Simulation summary

Task: estimate the optB88-vdW result for NbMoAl6 (space group P4/mmm, #123) (uniaxially strained by -3% along [001]).
Answer: calculated band gap E_g 0.0 eV

Q: What does revM06 give for Li3LaSb2 (space group P-3m1, #164)?
A: The calculated band gap E_g is 1.5 eV.

Task: estimate the vdW-DF result for Lu3NbO7 (space group Pnma).
Answer: calculated band gap E_g 2.9 eV
Experiment gives Lu3NbO7 (alloy, Fm-3m) a band gap of 3.8 eV (absorption edge in optical transmission).

Q: What does TASK give for YScCu2O4 (space group P-3m1, #164) ((0001) in-plane biaxial strain of -2.4%)?
A: The calculated band gap E_g is 3.2 eV.

Task: estimate the DFT-HSE06 result for ZnCuMo2O8 (space group P-1, #2) (at 16 GPa).
Answer: calculated band gap E_g 2.6 eV

Q: What does DFT-HSE06 give for Ga2Al5P7 (space group R3m, #160) (uniaxially strained by -2% along [11-20])?
A: The calculated band gap E_g is 2.0 eV.

Q: What does DFT-HSE06 give for La4SnPbO10 (space group P2/m, #10) (+4.5% [010] uniaxial strain, lateral dimensions fixed)?
A: The calculated band gap E_g is 2.4 eV.

Task: estimate the DFT-r2SCAN result for Tl2H4AsPO8 (space group C2, #5).
Answer: calculated band gap E_g 4.7 eV

Task: estimate the DFT-PBEsol result for MnN (space group I4/mmm) (+2% biaxial strain in the (100) plane).
Answer: calculated band gap E_g 0.0 eV

Task: estimate the LDA+SOC result for alpha-TiAu ((001) in-plane biaxial strain of -1%).
Answer: calculated band gap E_g 0.0 eV

Q: What does HSE06+D3 give for Ne (space group Fm-3m, #225)?
A: The calculated band gap E_g is 14.7 eV.
Measurements on Ne (Fm-3m) find a band gap of 21.58 eV (at an unstated temperature, by optical transmission, on a film).

Task: estimate the HSE12 result for Al2Ga3N3As2 (space group C2, #5) ((001) in-plane biaxial strain of -1.5%).
Answer: calculated band gap E_g 2.0 eV

Q: What does DFT-PBEsol give for Ti5Pt4NiGe5 (space group R3m, #160) (at 6 GPa)?
A: The calculated band gap E_g is 0.9 eV.

Q: What does r²SCAN+D3(BJ) give for GeS2 (space group P42/nmc, #137) (at 4 GPa)?
A: The calculated band gap E_g is 1.7 eV.
In experiments on GeS2 (amorphous) at ambient pressure, the optical gap is 3.2 eV (298 K, approximate).

Q: What does HSE06+D3(BJ) give for InSbSeTe2 (space group R-3m, #166) (ordered, space group R-3m, 33% unlike pairs)?
A: The calculated band gap E_g is 0.7 eV.

Task: estimate the TM result for Mn3Ge (space group Pm-3m, #221).
Answer: calculated band gap E_g 0.0 eV
In experiments on Mn3Ge (phase not stated), the band gap is 0 eV (a metal, no gap).